formula & symmetry & case & method & remark & result & observed \\
\hline
La8Te & P-62m, hexagonal & - & rev-vdW-DF2 & - & D(E) averaged from about 0.2 eV below to about 0.2 eV above E_F 1.384 states/eV per atom & - \\
Sn3S4Se2 & P3m1 & - & PET-MAD-S 1.6+D3(BJ) (machine-learned potential) & - & bulk modulus B 39 GPa & - \\
Ag3Cu3SnSb & Pmm2, orthorhombic & ε_biax = -1% in the (001) plane & PBE & - & D(E) averaged from about 0.2 eV below to about 0.2 eV above E_F 0.206 states/eV per atom & - \\
SrMgSeTe & R3m, rhombohedral & - & PBEsol & - & average volume per atom 27.6 Å³ per atom & - \\
Pb2TiO4 & I4/mmm, tetragonal & - & PET-OMat-S (machine-learned potential) & - & average volume per atom 14.4 Å³ per atom & - \\
Zr4Nb2N3 & C2/m, monoclinic & - & MACE-MPA-0 (machine-learned potential) & - & average volume per atom 15.2 Å³ per atom & - \\
MoVSn2Se8 & P2/m & at 6 GPa & LDA & - & calculated bandgap 0.00 eV & - \\
WMoTe4 & P-6m2, hexagonal & - & PBE+D3(BJ) & - & bulk modulus B 48 GPa & - \\
LiMnO2 & P2/c & - & TPSS & - & highest spin moment of any atom 3.121 μ_B & LiMnO2 (Pmmn): ordered moment 3.69 μB (for Mn, at 11 K, by neutron diffraction, on a powder) \\
zinc-blende GeC & - & ε_biax = -1.5% in the (110) plane & HSE06@PBE & - & calculated bandgap 2.23 eV & - \\
GaAl2As3 & P3m1, trigonal & uniaxially strained by +1.6% along [1-100], zero transverse strain & PBEsol & - & mean nearest-neighbor separation 2.465 Å; shortest As–neighbor distance in the first coordination shell 2.462 Å; maximum distance from As to its first-shell neighbors 2.482 Å & - \\
SnO2 & P-3m1, trigonal & - & PBE+D3(BJ) & - & average volume per atom 13.6 Å³ per atom & SnO2 (P42/mnm): volume 11.92 Å³/atom (diffraction) \\
SrScCu10 & P6/mmm, hexagonal & - & SevenNet-0 (machine-learned potential) & - & shear modulus (VRH average) 34.70 GPa; Hill Young's modulus E_H 93.56 GPa; elastic tensor component C11 144.0 GPa; elastic tensor component C12 78.82 GPa; elastic tensor component C13 75.76 GPa; elastic tensor component C33 179.0 GPa & - \\
hexagonal K3Sb & - & under an applied pressure of 4.5 GPa & r2SCAN & without LO-TO splitting & top zone-centre optical mode 179 cm⁻¹ & - \\
BaCa2Sn3O9 & P4/mmm, tetragonal & cell parameters taken from BaSr2Sn3O9 & PBEsol & - & harmonic average of the effective mass of holes over crystal directions 1.451 m₀ & - \\
PtSi & P2_13, cubic & - & PBEsol & - & mass density 12.60 g cm⁻³; mean nearest-neighbor separation 2.445 Å; lattice parameter a 4.900 Å; avg. NN distance at the Pt site (13 neighbors) 2.874 Å & PtSi (orthorhombic, Pnma): density 12.4 g/cm³ (298 K) \\